First-principles data

formula  symmetry  system  observed  functional  remark  result
PdSr2Ge  Amm2, orthorhombic  -  -  r2SCAN  -  E_f -0.68 eV per atom
La2Sc3In2N7  R3m  on the lattice of Y2Sc3In2N7  -  r2SCAN  without LO-TO splitting  highest-frequency Γ mode without LO–TO splitting 634 cm⁻¹
zincblende MgTe  -  -  MgTe (P63mc): volume = 32.42 Å³/atom (diffraction)  rMS-RPBEl  -  atomic volume 35.0 Å³ per atom
Nb4Rh4Sn3Sb  P-43m  +1% biaxial strain in the (111) plane, other dimensions held  -  PET-OMat-S (machine-learned potential)  -  lowest optical phonon frequency at Γ (imaginary shown as negative) 90.88 cm⁻¹
MoSiB4  Immm, orthorhombic  -  -  r2SCAN  -  atomic volume 8.7 Å³ per atom
BaGe2Br6  C2/m, monoclinic  -  -  r2SCAN+rVV10  without LO-TO splitting  highest-frequency Γ mode without LO–TO splitting 168 cm⁻¹
Au3Si  Cmmm, orthorhombic  -  -  r2SCAN+SOC  -  E_f 0.23 eV per atom
AlScN2  R-3m, rhombohedral  -1.6% uniaxial strain along [11-20]  -  SCAN+rVV10  -  calculated E_gap 1.11 eV